DFT results

Calculations on YSi2NbO8 (I-4m2) with DFT-PBEsol yield an average volume per atom of 11.0 A^3/atom.

With HISS, we obtain for Ba4La2AlInO2 (I4/mmm, No. 139) an average volume per atom of 30.3 A^3/atom.

With DFT-r2SCAN, we obtain for Ga2Al5As7 (R3m, No. 160) an average volume per atom of 22.8 A^3/atom.

Calculations on cubic Y2O3 (Ia-3) with SevenNet-l3i5 (machine-learned potential) yield an average volume per atom of 15.3 A^3/atom. In the lab, Y2O3 (Ia-3) shows a volume of 14.90 Å³/atom (295 K, diffraction).

With WC, we obtain for Hf3TiPb2 (Fmm2, No. 42) an average volume per atom of 21.9 A^3/atom.

Calculations on PdSnF6 (R-3m, No. 166) with MS0 yield an average volume per atom of 13.1 A^3/atom.

With EAM (force field), we obtain for Al3Co2 (P-3m1, No. 164) an average volume per atom of 13.5 A^3/atom.

Calculations on NaTaF6 (P42/mcm) with SevenNet-0 (machine-learned potential) yield an average volume per atom of 14.7 A^3/atom.

With r²SCAN+D3(BJ), we obtain for HfPtSSe3 (Pm, No. 6) an average volume per atom of 22.4 A^3/atom.

Calculations on Ti4Si3Pd (P4/mmm, No. 123) with DFT-HSE06 yield an average volume per atom of 14.5 A^3/atom.

Calculations on CuSbSe (Pnma, No. 62) with BLYP yield an average volume per atom of 27.6 A^3/atom.

Calculations on Rb2NbSeBr3Cl2 (Fmm2, No. 42) with DFT-HSE06 yield an average volume per atom of 33.2 A^3/atom.

Calculations on Mn2FeNi9 (P-3m1, No. 164) with DFT-HSE06 yield an average volume per atom of 11.4 A^3/atom.

With DFT-HSE06, we obtain for FeSi-type RuGe (ε_biax = +1.5% in the (111) plane) an average volume per atom of 14.4 A^3/atom.

With optB86b-vdW, we obtain for W4S5Se3 (P3m1, No. 156) an average volume per atom of 18.9 A^3/atom.

Calculations on Ca4AsSbO (I4mm, No. 107) (ε_biax = +1.6% in the (100) plane) with MACE-MPA-0 (machine-learned potential) yield an average volume per atom of 25.6 A^3/atom.